Computed values

Within GGA-PBEsol, rhombohedral CaSnN2 [R-3m] is found to have a formation energy from the elements of 0.03 eV per atom.

Within GGA-PBEsol, tetragonal Ga2InAs2Sb [I-4m2] (remark: without LO-TO splitting) is found to have an ω_max(Γ) of 238 cm-1.

tetragonal CaNiBN [P4/nmm] was studied in GGA-PBEsol, where its volume per atom equals 11.4 Å³ per atom.

Measurements on RhGa (Pm-3m) find a volume of 13.55 Å³/atom (diffraction). CsCl-type RhGa was studied in PET-OMAD-S (machine-learned potential), where its volume per atom equals 13.3 Å³ per atom.